First-principles data

Task: estimate the r2SCAN+U result for Sr2Fe2O5 (I-42m).
Answer: formation enthalpy -2.3 eV atom⁻¹
Experiment gives Sr2Fe2O5 (Ima2) a formation enthalpy of -509.6 kcal/mol (298 K).

Task: estimate the r²SCAN result for orthorhombic GdMnB4 (Cmmm, #65).
Answer: computed band gap 0.0 eV

Q: What does r2SCAN+rVV10 give for orthorhombic NaNbV2O8 (Pnma, #62)?
A: The density is 3.30 g/cm3, the signed distance to the hull of all other phases (positive above) is 41 meV atom⁻¹ and the cohesive energy of the solid is 5.99 eV atom⁻¹.

Q: What does HSE give for trigonal K2TeO3 (potassium tellurite) (P31m, #157)?
A: The volume per atom is 20 Å3/atom.
Measurements on K2TeO3 (P-3) find a volume of 20.11 Å³/atom (diffraction).

Task: estimate the HSE result for tetragonal BiSnO2Cl (I4mm, #107).
Answer: computed band gap 2.5 eV

Task: estimate the HSE result for Ba3MnPdO5 (C2/c).
Answer: computed min. direct gap 1.54 eV, density 6.43 g/cm3 and signed distance to the hull of all other phases (positive above) 102 meV atom⁻¹

Q: What does r²SCAN give for U5RuN3 (P4/mmm)?
A: The max. atomic moment is 1.60 Bohr magnetons, the net magnetization is 0.76 T, the unsigned degree of spin polarisation at EF is 56 % and the energy advantage of parallel spin alignment over the best alternative arrangement is 15 meV per magnetic atom.

Task: estimate the r2SCAN+rVV10 result for Cs2VCl4F2 (C2/m).
Answer: max. atomic moment 0.73 Bohr magnetons, net magnetization 0.00 T and energy advantage of parallel spin alignment over the best alternative arrangement -1 meV per magnetic atom

Q: What does r2SCAN+rVV10 give for monoclinic FeCl2 (ferrous chloride) (P2_1/c, #14)?
A: The volume per atom is 21 Å3/atom.
In experiments on FeCl2 (R-3m), the volume is 21.91 Å³/atom (diffraction).

Task: estimate the r²SCAN result for Sc4ZrTl3 (I4/mcm).
Answer: formation enthalpy -0.3 eV atom⁻¹

Q: What does r²SCAN give for W6Ni9Be14 (Fm-3m) (no spin)?
A: The density is 10.15 g/cm3, the cohesive energy of the solid is 5.17 eV atom⁻¹ and the electronic DOS g(EF) is 0.508 per eV per atom.

Q: What does r2SCAN+rVV10 give for orthorhombic Cs2KLiBr4 (P2_12_12, #18)?
A: The volume per atom is 36 Å3/atom.

Task: estimate the r²SCAN result for tetragonal Rh2Cd2Tl (P4/mmm, #123).
Answer: volume per atom 19 Å3/atom

Task: estimate the the free ion's multiplets result for orthorhombic Eu2Pd5AuH (Pmmm, #47).
Answer: free-ion μ_eff of the f ion at room temperature 3.1 Bohr magnetons

Q: What does HSE give for LaBiAl2O6 (Pc)?
A: The computed band gap is 5.0 eV.

Q: What does r²SCAN give for TlRuF6 (R-3m)?
A: The formation enthalpy is -2.1 eV atom⁻¹.